{"compound": "AuAg₉In₂", "space_group": "#65", "system": "uniaxial strain ε = +0.8% along [100]", "method": "PET-MAD-S 1.6 (machine-learned potential)", "average volume per atom [Å^3/atom]": 18.1}
{"compound": "ordered Nb₀.₅Ta₀.₅", "space_group": "#65", "method": "RPBE", "remark": "doubtful: it includes the strain energy of another functional's geometry", "formation energy from the elements [eV per atom]": 0.04}
{"compound": "Ga3AlP4", "space_group": "R3m", "method": "DFT (r2SCAN)", "harmonic average of the effective mass of holes over crystal directions [m_0]": 0.256}
{"compound": "NiAs-type palladium monoantimonide", "method": "rSCAN", "average volume per atom [Å^3/atom]": 20.6, "experimental value": "volume 20.10 Å³/atom (diffraction)"}
{"compound": "scandium orthoaluminate", "space_group": "#127", "method": "GW (G0W0@PBEsol)", "calculated energy band gap [eV]": 4.22}
{"compound": "NaSbTe₂", "space_group": "#166", "system": "+3.6% [0001] uniaxial strain, lateral dimensions fixed", "method": "DFT (LDA)", "energy difference ΔE with respect to the unstrained lattice [meV/atom]": 4.716, "uniaxial stress (+ tensile, − compressive) [GPa]": 1.469}
{"compound": "D022 niobium trialuminide", "system": "(001) biaxial strain, ε∥ = +2.25%, ε⊥ = 0", "method": "MACE-MPA-0 (machine-learned potential)", "energy difference ΔE with respect to the unstrained lattice [meV/atom]": 18.95, "average of the two in-plane principal stresses (tension taken as positive) [GPa]": 8.242}
{"compound": "Ga₅Al₂P₂As₅", "space_group": "#160", "method": "GFN1-xTB (tight binding)", "softest optical mode frequency at q = 0 (negative if unstable) [cm⁻¹]": 31.02}
{"compound": "vacancy-ordered double perovskite cesium hexachlorostannate(IV)", "method": "DFT-PBEsol", "average volume per atom [Å^3/atom]": 30.9, "experimental value": "volume 30.77 Å³/atom (diffraction)"}
{"compound": "Mg₂CdFeO₄", "space_group": "#123", "method": "SevenNet-l3i5 (machine-learned potential)", "average volume per atom [Å^3/atom]": 12.3}
{"compound": "CuGaSSe", "space_group": "Pmm2", "method": "DFT-PBE", "formation energy from the elements [eV per atom]": -0.52}
{"compound": "ScGe₂SbS₅", "system": "two-dimensional crystal, uniaxial Δa/a0 = +1%, with a the shortest lattice vector", "method": "hybrid DFT (HSE06)", "remark": "doubtful", "ionization potential (IP) [eV]": 6.85}
{"compound": "Mg₂ZnO₃", "space_group": "#164", "method": "GW (G0W0@PBE)", "calculated energy band gap [eV]": 5.53}
{"compound": "Ti₂BSn", "space_group": "#194", "method": "DFT-PBEsol", "formation energy from the elements [eV per atom]": -0.57}
{"compound": "Hf₃NbC₂N₂", "space_group": "#8", "method": "DFT-PBE", "average volume per atom [Å^3/atom]": 11.8}
{"compound": "ε-hafnium(II) hydride", "space_group": "#139", "method": "DFT-PBEsol", "ρ_calc [g cm⁻³]": 11.79, "average nearest-neighbor distance [Å]": 2.031, "lattice parameter a [Å]": 3.468, "c-axis lattice parameter [Å]": 4.228, "mean Hf-site bond distance (CN = 8) [Å]": 2.031, "experimental value": "density 11.4 g/cm³ (tetragonal, 298 K), a = 4.882 Å (tetragonal, 298 K, face-centred tetragonal cell)"}